DFT results

CdTe, uniaxial strain ε = -3% along [111]; DFT-LDA; V/N 33.1 Å³/atom; vs experiment: unstrained CdTe (F-43m): volume = 34.01 Å³/atom (diffraction)
hcp Mg (space group P63/mmc); r²SCAN; V/N 22.4 Å³/atom; vs experiment: volume = 23.79 Å³/atom (diffraction)
GaSb, uniaxial strain ε = +0.8% along [001]; PET-OMat-S (machine-learned potential); V/N 30.1 Å³/atom
InLi3Se2 (space group Cmme); revPBE+D3(BJ); V/N 29.6 Å³/atom
ordered CdS0.5Se0.375Te0.125 (space group P3m1); Stillinger-Weber (force field); V/N 26.9 Å³/atom
RbO3Cl (space group R3m), uniaxial strain ε = -0.8% along [1-100]; GGA-PBE; V/N 19.6 Å³/atom; vs experiment: unstrained RbO3Cl (R3m): volume = 17.51 Å³/atom (diffraction)
TiNbO4 (space group I-4m2), (001) plane strained biaxially by -1.2%; vdW-DF; V/N 12.9 Å³/atom
ordered PdGe0.5Si0.5 (space group Pmn2_1), (100) plane strained biaxially by +2%; PET-OMat-S (machine-learned potential); V/N 15.9 Å³/atom
rhombohedral LaGaO3 (space group R-3c); GGA-PBEsol; V/N 11.7 Å³/atom; vs experiment: volume = 11.91 Å³/atom (diffraction)
LiGaSTe (space group Fmmm), at p = 1 GPa; GGA-PBEsol; V/N 19.4 Å³/atom
ordered AlSe0.5S0.5 (space group P-6m2); PET-OMAD-S+D3(BJ) (machine-learned potential); V/N 21.9 Å³/atom
NbTi2MoN4 (space group P4/mmm), at p = 4 GPa; GGA-PBEsol; V/N 9.7 Å³/atom